Compound, Symmetry, Theory, V/N [Å³ per atom], experiment
Br₃CsPb, P1̄, r2SCAN+rVV10, 40.0, Br3CsPb (Pnma): volume 39.83 Å³/atom (diffraction)
rock-salt SeZr, -, r²SCAN, 20.5, -